Computed values

monoclinic CuH₂KO₂ (Pm) by SevenNet-0 (machine-learned potential) => volume 12.8 Å3/atom
rhombohedral CrN₂Ta (R3̄m), cell parameters taken from CrMoN₂ by r2SCAN meta-GGA => electronic DOS in a window of about ±0.2 eV centered on the Fermi energy 0.418 states/eV per atom, average Fermi velocity 4.970 10⁵ m/s, DOS spin polarization near E_F 29.59 %, largest atomic spin magnetic moment 2.613 μ_B
CaF2-type cobalt disilicide, -2.25% biaxial strain in (111), no Poisson relaxation by PET-OMAD-S (machine-learned potential) (remark: without LO-TO splitting) => ω_max(Γ) 377 cm⁻¹
tetragonal Ba₂CrO₆Ti (P4/mmm) by DFT (PBE) => magnetic moment 0.20 μB/atom
trigonal BrMg₂P (P3m1), under biaxial strain of -3.6% in the (0001) plane by GW (G₀W₀@LDA) => calculated energy gap 2.57 eV
tetragonal GaGeSbSe₄ (I4̄m2) by PW91 => electronic DOS in a window of about ±0.2 eV centered on the Fermi energy 0.290 states/eV per atom
trigonal BrSbTa (P3m1), cell parameters taken from TaSbI by rev-vdW-DF2 => electronic DOS in a window of about ±0.2 eV centered on the Fermi energy 0.830 states/eV per atom, average Fermi velocity 3.153 10⁵ m/s
hexagonal GaLu₂O₆Sc (P6̄m2), +1.5% shear, axes [112̄0] and [11̄00] by DFT-LDA => mean nearest-neighbor separation 2.010 Å, shortest center-to-vertex distance in the Sc coordination polyhedron 1.988 Å, distance from Sc to its farthest first-shell neighbor 2.050 Å
orthorhombic Ge₂Si₃Sn (Imm2), ε = -2.4% along [100], all other strain components zero by GFN1-xTB (tight binding) => strain energy 5.651 meV per atom, longitudinal stress in uniaxial tension (+) or compression (−) -3.146 GPa
tetragonal zirconium silicon sulfide (P4/nmm) by PET-MAD-S 1.6 (machine-learned potential) (remark: without LO-TO splitting) => ω_max(Γ) 325 cm⁻¹ [measured: highest zone-centre phonon = 347 cm⁻¹ (tetragonal PbFCl-type, single crystal, 300 K, Raman spectroscopy)]
cubic Co₃Fe (Pm3̄m) by DFT (PBE) => C12 172.8 GPa, C44 131.5 GPa, largest atomic spin magnetic moment 2.624 μ_B, Poisson's ratio (Hill) 0.313, polycrystalline longitudinal sound velocity 6.103 km s⁻¹, polycrystalline transverse sound velocity 3.185 km s⁻¹
orthorhombic ordered Zr₀.₂₅Ti₀.₇₅Si (Pmm2) by DFT (PBEsol) => calculated energy gap 0.00 eV